We ran GGA-PBEsol on Pt2Al3 [P-3m1] (+3% biaxial strain in the (0001) plane) and found that its phonon-limited resistivity at 300 K is 7.5 μΩ cm.
When TaMo [P4/nmm] is calculated with GGA-PBEsol, the phonon-limited resistivity at 300 K is 5.2 μΩ cm.
When CaF2-type PtGa2 (-2% (110) biaxial strain) is calculated with GGA-PBEsol, the phonon-limited resistivity at 300 K is 11.4 μΩ cm. Experiment gives unstrained PtGa2 (Fm-3m) a resistivity of 19.05 μΩ cm (single crystal, 293 K, four-probe).
When fluorite-type NbH2 [Fm-3m] (-2.4% uniaxial strain along [001]) is calculated with r²SCAN, the phonon-limited resistivity at 300 K is 13.4 μΩ cm.
We ran r²SCAN on rock-salt lanthanum monosulfide (under biaxial strain of -2.4% in the (001) plane, other dimensions fixed) and found that its phonon-limited resistivity at 300 K is 15.2 μΩ cm. When unstrained LaS (cubic, Fm-3m) is measured, the resistivity is 25 μΩ cm.
We ran GGA-PBEsol on NbWCN [P3m1] and found that its phonon-limited resistivity at 300 K is 22.9 μΩ cm.
We ran GGA-PBEsol on LaNiBN [P4/nmm] and found that its phonon-limited resistivity at 300 K is 23.3 μΩ cm.
When AlB2-type ZrB2 [P6/mmm] is calculated with r²SCAN, the phonon-limited resistivity at 300 K is 5.2 μΩ cm. Experimentally, it has a resistivity of 9.2 μΩ cm (AlB2 type, 293 K).
When ordered W0.625Mo0.375 [R32] is calculated with GGA-PBEsol, the phonon-limited resistivity at 300 K is 16.7 μΩ cm.
When TaMo2 [P-3m1] is calculated with r²SCAN, the phonon-limited resistivity at 300 K is 4.8 μΩ cm.
When B32 NaIn (-1.2% (001) biaxial strain) is calculated with r²SCAN, the phonon-limited resistivity at 300 K is 27.3 μΩ cm.
We ran r²SCAN on Zr2AlN [P63/mmc] and found that its phonon-limited resistivity at 300 K is 24.8 μΩ cm.
When Zr3Al [Pm-3m] is calculated with r²SCAN, the phonon-limited resistivity at 300 K is 36.4 μΩ cm. Experiment gives it a resistivity of 93 μΩ cm (293 K).
We ran GGA-PBEsol on Mo [Im-3m] (remark: doubtful) and found that its phonon-limited resistivity at 300 K is 5.3 μΩ cm. Measurements on it find a resistivity of 5.6 μΩ cm.
We ran GGA-PBEsol on AlB2-type scandium diboride [P6/mmm] (+1.5% [11-20]/[1-100] shear strain) and found that its phonon-limited resistivity at 300 K is 7.8 μΩ cm. In experiments on unstrained ScB2 (P6/mmm), the resistivity is 55 μΩ cm.
When epsilon-tantalum nitride [P-62m] (+4.5% [11-20]/[1-100] shear strain) is calculated with GGA-PBEsol, the phonon-limited resistivity at 300 K is 11.5 μΩ cm. As measured, unstrained TaN (ε, P-62m) has a resistivity of 128 μΩ cm.
When Ti2AlB [P63/mmc] is calculated with GGA-PBEsol, the phonon-limited resistivity at 300 K is 32.6 μΩ cm.
We ran GGA-PBEsol on Pd [Fm-3m] (+2.25% biaxial strain in the (001) plane, other dimensions held) and found that its phonon-limited resistivity at 300 K is 10.0 μΩ cm. Experimentally, unstrained Pd (fcc, Fm-3m) has a resistivity of 10.8 μΩ cm (273 K).
When HfMoN2 [P-6m2] is calculated with r²SCAN (remark: doubtful), the phonon-limited resistivity at 300 K is 137.6 μΩ cm.
We ran r²SCAN on ZrTi2N3 [P-3m1] and found that its phonon-limited resistivity at 300 K is 20.2 μΩ cm.
When tetragonal zirconium dihydride is calculated with GGA-PBEsol, the phonon-limited resistivity at 300 K is 12.7 μΩ cm.
When L12 Au3Ag [Pm-3m] is calculated with GGA-PBEsol, the phonon-limited resistivity at 300 K is 3.0 μΩ cm.
When Li3In2 [R-3m] is calculated with GGA-PBEsol, the phonon-limited resistivity at 300 K is 11.5 μΩ cm.
When γ-MoC [P-6m2] is calculated with r²SCAN, the phonon-limited resistivity at 300 K is 8.4 μΩ cm. Experimentally, MoC (hexagonal) has a resistivity of 50 μΩ cm.